First-principles data

BaSr2Cu3O6 (C2/m) by HSE12 → DOS within ~0.4 eV of EF 0.137 states/eV per atom, energy of mixing ΔE_mix (reference states: SrCuO2 and BaCuO2, both in space group P4/mmm) 13.63 meV per atom
P2Se (P21/m) by rSCAN (remark: doubtful: the gap is so narrow that the bands may be inverted) → average electron effective mass 0.21 m_0
MgCaTe2 (P4/mmm) by r2SCAN → hole effective mass mh* harmonically averaged over directions 0.302 m_0
MoAlB MAB phase (Cmcm) by PBEsol → volume per atom 11.5 A^3/atom; vs lab value: volume 11.61 Å³/atom (diffraction)
ilmenite-type ZnSnO3 (R-3), (0001)-plane biaxial strain: +1.5% by PBEsol (remark: without LO-TO splitting) → highest phonon wavenumber at q = 0 (without LO–TO splitting) 590 cm-1
Ga2SiSe (I-42d) by PBEsol → min. optical phonon freq. at Γ (imag. as negative) 67.11 cm-1
Ag2Ir5 (I4/mmm) by PBEsol (remark: without LO-TO splitting) → highest phonon wavenumber at q = 0 (without LO–TO splitting) 208 cm-1
ZrPd2 (I4/mmm) by HSE06 (remark: without LO-TO splitting) → highest phonon wavenumber at q = 0 (without LO–TO splitting) 184 cm-1
La2Pd2GeAs (P-6m2), 2 GPa by HSE06 → min. optical phonon freq. at Γ (imag. as negative) 38.11 cm-1
ZnMgPtSb (F-43m) by PBEsol → DOS within ~0.2 eV of EF 0.451 states/eV per atom, mean Fermi velocity ⟨vF⟩ 7.579 10⁵ m/s
VSe2 (P42/mnm) by PBEsol → magnetic moment 0.08 μB/atom
HfSi (Cmcm) by vdW-DF3-opt2 → DOS within ~0.2 eV of EF 0.259 states/eV per atom